Calculated properties

[DFT (PBE)] Nb2CO [P3m1, #156] (remark: without LO-TO splitting): maximum zone-center phonon frequency (no LO-TO splitting) = 655 cm-1
[DFT-LDA] CsCl-type GdCd [Pm-3m], on the lattice of TmCd: DOS within ~0.2 eV of E_F = 1.376 states/eV per atom, average Fermi velocity = 2.468 10⁵ m/s, spin polarization near the Fermi level = 4.00 %, highest spin moment of any atom = 7.062 μB
[PBE+D3] Sr2CaF6 [Immm, #71], (001) in-plane biaxial strain of +3.6%, no out-of-plane cell relaxation: strain energy = 20.79 meV atom⁻¹, average in-plane stress (σ_xx + σ_yy)/2 (tensile > 0) = 5.524 GPa
[DFT (PBE)] Sr2PbHf3O9 [P4/mmm, #123], +2.4% shear deformation between [100] and [001] (remark: doubtful): m_e* = 0.82 m₀
[MACE-MPA-0 (machine-learned potential)] tetragonal RbH2PO4: average volume per atom = 13.6 A^3/atom; vs experimental value: RbH2PO4 (Fdd2): volume 13.04 Å³/atom (diffraction)
[DFT (PBE)] Al8C3Si3 [Cm, #8], (001) plane strained biaxially by -2%: distance from C to its farthest first-shell neighbor = 2.176 Å, strain perpendicular to the (001) plane = 1.246 %
[r2SCAN meta-GGA] ilmenite-type MgSnO3: average volume per atom = 11.3 A^3/atom
[revPBE] ordered Ga0.25Al0.75 [C2/m, #12]: DOS within ~0.2 eV of E_F = 0.406 states/eV per atom
[PET-OMat-S (machine-learned potential)] W2MoCrN4 [Cm, #8]: E_f = -0.40 eV/atom
[HSEsol] ordered In0.75Ga0.25Se0.75S0.25 [P3m1, #156], at 2 GPa: theoretical lowest direct bandgap = 1.264 eV
[PET-OMat-S (machine-learned potential)] Ba2FeNbO6 [I4/mmm]: average volume per atom = 13.9 A^3/atom
[DFT (PBEsol)] Zr2TiC [P63/mmc, #194], (0001) in-plane biaxial strain of +1.6%, no out-of-plane cell relaxation: average distance from each atom to its closest neighbor = 2.497 Å, minimum first-shell coordination distance d_min of Zr = 2.296 Å, distance from Zr to its farthest first-shell neighbor = 2.296 Å